{"compound": "Mg7Se5Te2", "space_group": "R3m", "system": "+2% uniaxial strain along [11-20]", "method": "SCAN", "m_e* [m0]": 0.21}
{"compound": "InAl4As4Sb", "space_group": "I-4m2", "system": "+0.8% biaxial strain in the (001) plane", "method": "DFT-r2SCAN", "directionally averaged hole effective mass (harmonic mean) [m0]": 0.221, "strain-induced change in total energy [meV/atom]": 1.009, "average of the two in-plane principal stresses (tension taken as positive) [GPa]": 0.807}
{"compound": "CoNiCu3", "space_group": "Cm", "system": "+1.8% shear strain between [001] and [010]", "method": "EAM (force field)", "strain-induced change in total energy [meV/atom]": 1.041, "τ [GPa]": 1.606}
{"compound": "orthorhombic lithium tantalate (LiTaO3)", "space_group": "Cmmm", "method": "DFT-HSE06", "cell volume per atom [Å³/atom]": 12.8, "measured": "LiTaO3 (R3c): volume = 10.57 Å³/atom (293 K, diffraction)"}
{"compound": "monoclinic ZrTa2SnSe8", "space_group": "P2/m", "system": "under uniaxial strain of -2% in the [010] direction", "method": "SCAN+rVV10", "strain-induced change in total energy [meV/atom]": 3.638, "uniaxial stress (+ tensile, − compressive) [GPa]": -2.360}
{"compound": "cadmium tin phosphide chalcopyrite", "method": "DFT-PBEsol", "remark": "doubtful: it relaxed to a cell whose proportions differ from the given one's by over 8%", "cell volume per atom [Å³/atom]": 25.1}
{"compound": "orthorhombic Mn2Fe3In3", "space_group": "Pmmm", "method": "MACE-MPA-0 (machine-learned potential)", "lowest Γ-point phonon frequency excluding acoustic modes (imaginary reported as negative) [cm⁻¹]": 84.62}
{"compound": "monoclinic tritin tetroxide (Sn3O4)", "space_group": "P2_1/c", "system": "biaxially strained by +1.5% in the (100) plane", "method": "rev-vdW-DF2", "strain-induced change in total energy [meV/atom]": 2.923, "average of the two in-plane principal stresses (tension taken as positive) [GPa]": 2.040}
{"compound": "La3Pb7", "space_group": "Cmmm", "method": "DFT-PBEsol", "compression modulus [GPa]": 54}
{"compound": "tetragonal carbon dioxide (CO2)", "space_group": "P4_2/mnm", "system": "at a pressure of 2 GPa", "method": "HSE06+D3", "a-axis length [Å]": 4.090, "lattice parameter c [Å]": 4.611, "calculated density [g/cm^3]": 1.895, "average nearest-neighbor distance [Å]": 1.161, "shortest C–neighbor distance in the first coordination shell [Å]": 1.161, "longest center-to-vertex distance in the C coordination polyhedron [Å]": 1.161, "measured": "CO2 (cubic, Pa-3) at ambient pressure: density = 1.56 g/cm³ (194 K)"}
{"compound": "tetragonal Sc3Ni2Cd", "space_group": "P4/mmm", "method": "DFT-r2SCAN", "ΔE_f [eV per atom]": -0.44}
{"compound": "ScBiO3", "space_group": "Cc", "system": "+1.5% uniaxial strain along [001]", "method": "B3PW91", "theoretical minimum direct band gap [eV]": 4.375}